When Si (Cmcm) is measured, the band gap is 1.3 eV (orthorhombic o-Si24 (CAS zeolite type), quasidirect, approximate). Calculations on open-framework silicon (Si24) with M08-SO yield a computed width of the largest electronic gap close to EF of 3.073 eV and a computed E_LUMO − E_HOMO of 3.073 eV.
With HSE06+D3(BJ), we obtain for a neutral O monovacancy (V_O) (site 3 of 4) in O2I (P21/c) (24-atom host supercell) a computed width of the largest electronic gap close to EF of 2.638 eV and a computed E_LUMO − E_HOMO of 2.638 eV.
Calculations on Pb5SnTe6 (P2/m) with DFT-HSE06 yield a computed width of the largest electronic gap close to EF of 0.887 eV and a computed E_LUMO − E_HOMO of 0.887 eV.
With HSE06+D3(BJ), we obtain for a neutral Se monovacancy (V_Se) (site 1 of 6) in SnGeSSe3 (P3m1) (36-atom host supercell) a computed width of the largest electronic gap close to EF of 0.570 eV and a computed E_LUMO − E_HOMO of 0.570 eV.
Calculations on WMo3S6Te2 (P3m1) with DFT-HSE06 yield a computed width of the largest electronic gap close to EF of 0.858 eV and a computed E_LUMO − E_HOMO of 0.858 eV.
With HSE12+SOC, we obtain for Sr5Ca3Si4 (Pm) a computed width of the largest electronic gap close to EF of 1.005 eV and a computed E_LUMO − E_HOMO of 1.005 eV.
As measured, YTaN2O (alloy, Pnma) has a band gap of 2.1 eV (diffuse reflectance). With r2SCAN+rVV10, we obtain for YTaN2O (Pmc21) a computed width of the largest electronic gap close to EF of 2.767 eV and a computed E_LUMO − E_HOMO of 2.767 eV.
With M06-2X, we obtain for KLi3Ta4O12 (Im-3) a computed width of the largest electronic gap close to EF of 7.819 eV and a computed E_LUMO − E_HOMO of 7.819 eV.
Experimentally, undoped ZnCN2 (I-42d) has a band gap of 4.32 eV (indirect gap). Calculations on a neutral Zn monovacancy (V_Zn) in zinc cyanamide (R-3m) (32-atom host supercell) with DFT-HSE06 (remark: doubtful: the run may have ended in a false, metastable or unconverged electronic or spin state) yield a computed width of the largest electronic gap close to EF of 3.253 eV and a computed E_LUMO − E_HOMO of 0.000 eV.
With PBEsol+D3(BJ), we obtain for a neutral N vacancy in H2HgNCl (Pmma) (40-atom cell) a computed width of the largest electronic gap close to EF of 1.577 eV and a computed E_LUMO − E_HOMO of 0.125 eV.
Calculations on a neutral Sb vacancy in ScSbO4 (P21/c) (24-atom cell) with revPBE0 yield a computed width of the largest electronic gap close to EF of 3.115 eV, a computed E_LUMO − E_HOMO of 3.115 eV, a total spin moment per cell of 5 μB and a largest atomic spin magnetic moment of 1.096 μB.
With revM11, we obtain for a neutral Ge interstitial (Ge_i) in ordered Ge0.125Si0.875 (P2/c) (32-atom host supercell) (remark: doubtful) a computed width of the largest electronic gap close to EF of 3.918 eV and a computed E_LUMO − E_HOMO of 3.918 eV.
Calculations on InAl3As3Sb (P3m1) with GW (G0W0@r2SCAN) yield a computed width of the largest electronic gap close to EF of 1.296 eV and a computed E_LUMO − E_HOMO of 1.296 eV.
Experimentally, GdCrO3 (Pnma) has a band gap of 3.21 eV (powder, UV-Vis diffuse reflectance). With DFT-HSE06, we obtain for GdCrO3 (Pnma) (remark: not the ground state) a computed width of the largest electronic gap close to EF of 3.987 eV, a computed E_LUMO − E_HOMO of 3.987 eV and a largest atomic spin magnetic moment of 6.933 μB.
Calculations on neutral interstitial Li (Li_i) in TlMnSbI6 (P312) (27-atom host supercell) with DFT-HSE06 yield a computed width of the largest electronic gap close to EF of 2.359 eV, a computed E_LUMO − E_HOMO of 0.000 eV, a total spin moment per cell of 14 μB and a largest atomic spin magnetic moment of 4.691 μB.
When Ca3SiO (Imma) is measured, the band gap is 0.87 eV (powder, diffuse reflectance). With DFT-HSE06, we obtain for Ca3SiO (Imma) a computed width of the largest electronic gap close to EF of 0.597 eV and a computed E_LUMO − E_HOMO of 0.597 eV.